Calculated properties

CaAu4P2 in R-3m
functional: rMS-RPBEl
theoretical band-gap energy: 0.00 eV

trigonal FrRb2H3 in P-3m1, trigonal
functional: r²SCAN
cell parameter a: 4.359 Å
lattice parameter c: 10.73 Å
ρ: 3.733 g/cc
mean NN distance: 3.058 Å
average distance from Rb to its 6 nearest neighbors: 3.032 Å

tetragonal MnFe2ZnN in P4/mmm, tetragonal, under biaxial strain of -1% in the (110) plane
functional: PET-OMat-S (machine-learned potential)
atomic volume: 10.7 Å³ per atom

AuCu3 in P63/mmc
functional: MACE-MPA-0 (machine-learned potential)
atomic volume: 13.6 Å³ per atom
expt.: AuCu3 (Pm-3m): volume = 13.08 Å³/atom (diffraction)

orthorhombic Zn3Al in Cmmm, orthorhombic
functional: PET-MAD-S 1.6 (machine-learned potential)
remark: without LO-TO splitting
highest phonon wavenumber at q = 0 (without LO–TO splitting): 270 1/cm

Pt6AuBi in Fm-3m
functional: WC
theoretical band-gap energy: 0.00 eV

orthorhombic RbKAuSb in Ama2, orthorhombic
functional: r²SCAN
formation energy: -0.61 eV atom⁻¹

Ga2AlPAs2 in Cm
functional: PET-OMAD-S (machine-learned potential)
shear modulus (VRH average): 38.21 GPa
E_VRH: 96.96 GPa
ν (Hill average): 0.269
H_V (empirical estimate): 5.770 GPa
polycrystalline longitudinal elastic wave velocity v_l: 5.245 km/s
aggregate shear-wave velocity V_S: 2.950 km/s

rhombohedral Ca2AuO2Br in R-3m, rhombohedral, under biaxial strain of -3% in the (0001) plane
functional: PBEsol
lowest optical phonon frequency at Γ (imaginary shown as negative): 71.82 1/cm
mean electronic dielectric constant ε_∞: 4.606
long-wavelength index of refraction (isotropic average): 2.146
birefringence Δn (n_e − n_o): -0.091

CaB2C2 in I4/mcm
functional: r2SCANh
theoretical direct gap E_g,dir: 1.626 eV

orthorhombic ZrIn2 in Fddd, orthorhombic
functional: HSE06
remark: without LO-TO splitting
highest phonon wavenumber at q = 0 (without LO–TO splitting): 182 1/cm

Sr2ZrAlO6 in Fm-3m
functional: rMS-RPBEl
atomic volume: 12.9 Å³ per atom

orthorhombic Li2ZnI4 in Cmmm, orthorhombic
functional: PBEsol
static relative permittivity: 13.3

tetragonal Sr2NbO4 in I4/mmm, tetragonal, in the Ba2NbO4 lattice
functional: SCAN+rVV10
electronic density of states near the Fermi level (within about 0.2 eV): 0.469 states/eV per atom

orthorhombic MoRh2 in Cmcm, orthorhombic
functional: PBEsol
bulk resistivity at room temperature: 21.8 μΩ·cm

monoclinic In2Te2BrI in Cm, monoclinic
functional: HSE06+D3
remark: without LO-TO splitting
highest phonon wavenumber at q = 0 (without LO–TO splitting): 240 1/cm

orthorhombic CdHg3ZnSe5 in Imm2, orthorhombic, at 2 GPa
functional: r2SCAN+rVV10
atomic volume: 26.6 Å³ per atom

MgSiAs2 in Pna21
functional: LDA
formation energy: -0.30 eV atom⁻¹

orthorhombic Sm6Zn2CuAl3 in Cmmm, orthorhombic
functional: LDA
electronic density of states near the Fermi level (within about 0.4 eV): 4.377 states/eV per atom
spin polarisation near the Fermi level: 85.71 %
maximum site-projected spin moment: 5.627 Bohr magnetons

CaCdZn2S4 in Amm2, -0.75% uniaxial strain along [100]
functional: r2SCAN+D4
mean electronic dielectric constant ε_∞: 5.019
long-wavelength index of refraction (isotropic average): 2.240

PtS in P42/mmc
functional: BLYP
atomic volume: 20.2 Å³ per atom
expt.: volume = 18.36 Å³/atom (diffraction)

orthorhombic CaCoOS in Cmc2_1, orthorhombic
functional: r²SCAN
maximum site-projected spin moment: 2.253 Bohr magnetons
expt.: CaCoOS (P63mc): ordered moment = 2.72 μB (for Co, 8 K, neutron powder diffraction)

GeGa2O4 in Ama2
functional: PBEsol
static relative permittivity: 10.8

orthorhombic La2Y2O4TeSe in Amm2, orthorhombic, under biaxial strain of +1% in the (001) plane
functional: r²SCAN
largest Y–ligand distance in the first coordination shell: 2.252 Å
(001) out-of-plane strain: -0.623 %

monoclinic LaScTa2O8 in C2, monoclinic, in the LaLuTa2O8 lattice
functional: PBE0-1/3
theoretical band-gap energy: 6.94 eV

Ta8SiGe3 in P422
functional: MACE-MPA-0 (machine-learned potential)
shear modulus (VRH average): 89.01 GPa
E_VRH: 238.0 GPa
c11: 367.8 GPa
c12: 200.7 GPa
c13: 188.7 GPa
c33: 307.9 GPa

orthorhombic Sr2AgAuPd2Si4 in C222, orthorhombic
functional: r²SCAN
ρ: 6.972 g/cc
mean NN distance: 2.641 Å
cell parameter a: 6.192 Å
length of lattice vector b: 10.01 Å
lattice parameter c: 6.187 Å
mean distance d_avg of the 4 nearest atoms from the Pd site: 2.546 Å

rhombohedral Be3CdZn3S7 in R3m, rhombohedral
functional: PBEsol
c13: 48.51 GPa
c33: 172.9 GPa
c44: 32.18 GPa
ν (Hill average): 0.299
polycrystalline longitudinal elastic wave velocity v_l: 5.894 km/s
aggregate shear-wave velocity V_S: 3.158 km/s

NbSe2IBr in P-1
functional: r2SCAN+D3(BJ)
formation energy: -0.91 eV atom⁻¹

orthorhombic LaAg2Pt3 in Cmmm, orthorhombic
functional: PBEsol
bulk resistivity at room temperature: 19.3 μΩ·cm

cubic Li2PdGa in F-43m, cubic
functional: PET-OMAD-S (machine-learned potential)
atomic volume: 13.6 Å³ per atom

tetragonal AgIn2PSe2 in I-4m2, tetragonal, under biaxial strain of -1% in the (001) plane
functional: PET-MAD-S 1.6 (machine-learned potential)
remark: without LO-TO splitting
highest phonon wavenumber at q = 0 (without LO–TO splitting): 315 1/cm